Computed values

Calculations on NbP (P-6m2) with PET-MAD-S 1.6 (machine-learned potential) yield a cell volume per atom of 16 Å^3/atom. Calculations on Hf5W3Si6Ge2 (Pmm2, No. 25) (+2.4% axial strain in the [010] direction) with PET-OMAD-S (machine-learned potential) yield a cell volume per atom of 17 Å^3/atom. Calculations on B1 InN (-0.75% equibiaxial strain in (001)) with DFT-PBEsol yield a cell volume per atom of 12 Å^3/atom. In experiments on unstrained InN (P63mc), the volume is 15.39 Å³/atom (diffraction). Calculations on InCu2ScO4 (C2/m, No. 12) with DFT-PBEsol yield a cell volume per atom of 13 Å^3/atom. With DFT-PBE, we obtain for AlSb (F-43m) a cell volume per atom of 30 Å^3/atom. Measurements on it find a volume of 28.86 Å³/atom (diffraction). With DFT-PBEsol, we obtain for TiZrPb2O6 (P4/mmm, No. 123) a cell volume per atom of 13 Å^3/atom. With DFT-PBEsol, we obtain for KCuF3 (Pm-3m) a cell volume per atom of 13 Å^3/atom. In the lab, KCuF3 (I4/mcm) shows a volume of 13.48 Å³/atom (diffraction). Calculations on TaPb2FeO6 (Fm-3m, No. 225) (-1% axial strain in the [001] direction) with DFT-PBE (remark: not the ground state) yield a cell volume per atom of 13 Å^3/atom. With MACE-MPA-0 (machine-learned potential), we obtain for Mn2PtCu (F-43m, No. 216) (remark: not the ground state) a cell volume per atom of 14 Å^3/atom. With DFT-PBEsol, we obtain for In2Ga3AlAs6 (P3m1) (-0.5% biaxial strain in the (0001) plane) a cell volume per atom of 24 Å^3/atom. With MACE-MPA-0 (machine-learned potential), we obtain for CuPt (Cmmm, No. 65) a cell volume per atom of 14 Å^3/atom. Calculations on rutile (TiO2) with PET-OMat-S (machine-learned potential) yield a cell volume per atom of 11 Å^3/atom. In experiments on TiO2 (P42/mnm), the volume is 10.41 Å³/atom (diffraction). With DFT-PBE, we obtain for Ni4TbB4 (P4_2/n, No. 86) a cell volume per atom of 11 Å^3/atom. Calculations on GaScO3 (R32, No. 155) with PBEsol+D3(BJ) yield a cell volume per atom of 10 Å^3/atom. Calculations on AlGaSb2 (R3m, No. 160) with SevenNet-l3i5 (machine-learned potential) yield a cell volume per atom of 30 Å^3/atom. Calculations on SnSb2Te4 (I-4m2, No. 119) with PET-OMAD-S (machine-learned potential) yield a cell volume per atom of 32 Å^3/atom. When SnSb2Te4 (R-3m) is measured, the volume is 31.94 Å³/atom (diffraction). Calculations on In2Ga2AsSb3 (Pm, No. 6) (-2% equibiaxial strain in (100)) with PET-OMat-S+D3(BJ) (machine-learned potential) yield a cell volume per atom of 29 Å^3/atom. With DFT-PBE, we obtain for RuNiGeSi (Pm) a cell volume per atom of 14 Å^3/atom. With PBE+D3(BJ), we obtain for MgGeN2 (P3m1, No. 156) (+0.5% equibiaxial strain in (0001)) a cell volume per atom of 12 Å^3/atom. With DFT (LDA), we obtain for CdHgBr4 (P-4m2) (+0.75% biaxial strain in the (001) plane) a cell volume per atom of 30 Å^3/atom. Calculations on NiCoMn2 (Fm-3m, No. 225) (at p = 6 GPa) with PET-OMat-S (machine-learned potential) yield a cell volume per atom of 12 Å^3/atom. Calculations on SiGe2C (P-4m2, No. 115) (+0.5% axial strain in the [100] direction) with DFT-PBEsol yield a cell volume per atom of 16 Å^3/atom. With MACE-MPA-0 (machine-learned potential), we obtain for AlFeBi2O6 (R3, No. 146) a cell volume per atom of 12 Å^3/atom. Calculations on NiFeMnO4 (Imma, No. 74) (+0.8% axial strain in the [100] direction) with MACE-MPA-0 (machine-learned potential) yield a cell volume per atom of 11 Å^3/atom.